Computed values

Within DFT-r2SCAN, CaPd6Bi in I4/mmm is found to have a net magnetic moment μ of 0.00 μB per atom. GaAs doped to 10^16.85 cm⁻³ with magnesium, grown at 580 °C in 10^−1 bar of hydrogen with the anion chemical potential a fraction 0.35 of the way from the anion-poor to the anion-rich limit, and subsequently annealed at 550 °C was studied in VASP (PBEsol with hybrid band edges), where its log₁₀ of the free-hole density nh in cm⁻³ equals 16.84, its acceptor energy level equals 0.0203 eV and its supersaturation in energy terms equals -0.292 eV. Within r2SCAN+rVV10, a (001)-oriented Pb2LaO3I surface in P21/m is found to have a semi-local DFT electron affinity (EA) of 1.92 eV and an ionization energy (IE) calculated with a semilocal XC functional of 4.28 eV. Zr2TlN in R-3m was studied in DFT-r2SCAN, where its V/N equals 17.8 Å³ per atom. K2PdP2 in I41/amd was studied in DFT-HSE06, where its calculated E_gap equals 1.30 eV. Within r2SCAN+rVV10, VRh in Cmmm is found to have a maximum on-site magnetic moment of 0.45 μB, a μ_0M_s of 0.00 T, a magnitude of the spin polarisation P at the Fermi energy of 0.0 % and an energetic preference for ferromagnetism over the lowest-lying alternative ordering of -3 meV per magnetic atom. Within r2SCAN+rVV10, Rh8Sn13Te12 in R-3 is found to have a formation enthalpy of -0.47 eV per atom. Nb2CS2 in R-3m was studied in r2SCAN+rVV10, where its net magnetic moment μ equals 0.00 μB per atom. LaTh3CN3 in Pm-3m was studied in DFT-r2SCAN, where its V/N equals 18.1 Å³ per atom. The (013) surface of MoPt2-type VPt2 in Immm was studied in DFT-PBE, where its electron work function equals 5.06 eV. ThIr3B2 in P6/mmm was studied in DFT-PBE, where its net magnetic moment μ equals 0.00 μB per atom. a (10-10)-oriented LaPt2B surface in P6222 was studied in DFT-r2SCAN, where its surface formation energy equals 1.39 J/m^2. Within PBE spin-spin tensor, the NV⁻ centre (side: Sn, back: Sn) in (+2, +2, 0)%-strained 3C-SiC is found to have an axial ZFS parameter of 1528 MHz and a rhombic ZFS parameter of 99.1 MHz. Within B3LYP-D3(BJ), HF with added CF₃CO₂H (20000 Pa, 220 °C) (remark: the pressure is the additive's, beside 1,000 Pa of HF) is found to have a transition state energy on oxide with the additive of 0.26 eV. Within DFT-HSE06, Ba2DyBiO6 in Fm-3m (remark: 4f levels left out) is found to have a calculated Eg^dir of 3.97 eV. cryolite-type Na3ScCl6 was studied in DFT-HSE06, where its calculated E_gap equals 5.67 eV. a (111)-oriented Pd surface in Fm-3m was studied in DFT-PBE, where its surface formation energy equals 1.35 J/m^2. In the lab, Pd (fcc, Fm-3m) shows a mean surface energy of 2.1 J/m². Heusler Co2VGa was studied in DFT-PBEsol, where its net magnetic moment μ equals 0.50 μB per atom. Experiment gives Co2VGa (Fm-3m) a saturation moment per atom of 0.4825 μB (L2_1 cubic full Heusler, 0 K, vibrating sample magnetometry). Within DFT-HSE06, KTlO in C2/m is found to have a calculated E_gap of 1.84 eV. LaRh in Pm-3m was studied in DFT-PBE, where its volumetric mass density equals 8.64 g/cm^3, its energy above the lowest-energy combination of other phases equals 93 meV/atom, its E_coh equals 5.60 eV per atom and its electronic DOS g(EF) equals 0.66 per eV per atom. The (10-11) surface of AlB2-type MgB2 in P6/mmm was studied in DFT-r2SCAN, where its surface formation energy equals 1.89 J/m^2. Ce4B2C3N in Amm2 was studied in r2SCAN+rVV10, where its formation enthalpy equals -0.69 eV per atom. Within DFT-PBE, Tl2Hg7Te10 in P-4m2 is found to have a volumetric mass density of 7.14 g/cm^3, an energy above the lowest-energy combination of other phases of 46 meV/atom, an E_coh of 1.68 eV per atom and an electronic DOS g(EF) of 0.32 per eV per atom. Within DFT-HSE06, CoRhO2(OH)2 in Pm is found to have a calculated Eg^dir of 3.17 eV.